DFT results

At the SevenNet-l3i5 (machine-learned potential) level, cubic ScIrCoIn in F-43m shows a volume of 16.2 Å^3/atom. According to rev-vdW-DF2, trigonal HgGaBr in P3m1 has a volume of 30.1 Å^3/atom. At the PBEsol level, trigonal Al2B6N5P3 in P3m1 shows a volume of 9.2 Å^3/atom. At the BEEF-vdW level, trigonal Ta2NbRh9 in P-3m1 shows a volume of 14.9 Å^3/atom. At the PBEsol+D3 level, tetragonal LiRb2TeF in P4/mmm shows a volume of 27.4 Å^3/atom. At the rVV10 level, Sn2Sc2S5 in P-3m1 shows a volume of 23.4 Å^3/atom. At the OFR2 level, CaCuSb in P4/nmm shows a volume of 22.3 Å^3/atom. As measured, CaCuSb (P63/mmc) has a volume of 23.29 Å³/atom (diffraction). At the EAM (force field) level, Fe2Pd4CuPt in Cmmm (at 12 GPa) shows a volume of 12.8 Å^3/atom. According to PBEsol, rock-salt yttrium(III) nitride (ε_[001] = +3%, uniaxial) has a volume of 14.6 Å^3/atom. As measured, unstrained YN (Fm-3m) has a volume of 14.65 Å³/atom (diffraction). According to PBEsol, VNb2C2 in R-3m has a volume of 11.8 Å^3/atom. According to SevenNet-0 (machine-learned potential), NdFeSi3 in I4mm has a volume of 16.6 Å^3/atom. According to MACE-MPA-0 (machine-learned potential), Ba2CdBi2 in Cmc21 has a volume of 41.0 Å^3/atom. According to HSE06, tetragonal SrSiAs2 in I-42d has a volume of 25.4 Å^3/atom. At the r2SCAN level, ScZrP2 in P4/mmm shows a volume of 18.6 Å^3/atom. At the r2SCAN level, trigonal Mg5ZnO6 in P-3m1 (at p = 20 GPa) shows a volume of 8.5 Å^3/atom. At the r2SCAN level, rock-salt tantalum(IV) carbide (ε_[110] = +3%, uniaxial) shows a volume of 11.3 Å^3/atom. In the lab, unstrained TaC (Fm-3m) shows a volume of 11.04 Å³/atom (diffraction). At the BEEF-vdW level, orthorhombic Ba2PtAu in Amm2 shows a volume of 33.1 Å^3/atom. At the LDA level, cubic AgAlSn in F-43m shows a volume of 21.0 Å^3/atom. At the r2SCAN level, tetragonal Pt5SnP in P4/mmm shows a volume of 15.9 Å^3/atom. At the r2SCAN+D3(BJ) level, monoclinic HfZrSe2Te2 in Cm (under biaxial strain of +3% in the (100) plane) shows a volume of 29.4 Å^3/atom. According to PBEsol, orthorhombic Si4CGe3 in Amm2 (at p = 6 GPa) has a volume of 17.3 Å^3/atom. At the r2SCAN level, cubic MgYScAl in F-43m shows a volume of 22.8 Å^3/atom. At the SOGGA level, orthorhombic CaZn2Ga2 in Fmmm shows a volume of 18.2 Å^3/atom. At the PBEsol level, Cd2Be2S3Se in Amm2 shows a volume of 19.6 Å^3/atom. According to OFR2, orthorhombic SrPtH4 in Immm has a volume of 11.9 Å^3/atom. According to HSE06, Ag2InBSe4 in I-4 has a volume of 23.5 Å^3/atom. According to r2SCAN+rVV10, rhombohedral H6O2ICl in R3m (remark: doubtful: it relaxed to a cell whose proportions differ from the given one's by over 8%) has a volume of 13.3 Å^3/atom. At the r2SCAN+D3(BJ)-ATM level, cubic HfNbV4 in F-43m shows a volume of 15.4 Å^3/atom. At the PBEsol level, tetragonal TiZn2Ir in P4/mmm shows a volume of 14.1 Å^3/atom. According to MACE-MPA-0 (machine-learned potential), rhombohedral NaTi2BiO6 in R3 has a volume of 12.1 Å^3/atom. At the HSE06 level, CuAl6 in C2/m shows a volume of 15.6 Å^3/atom. According to r2SCAN, orthorhombic Hf2CrN3 in Immm (under biaxial strain of -1.5% in the (001) plane) has a volume of 10.7 Å^3/atom.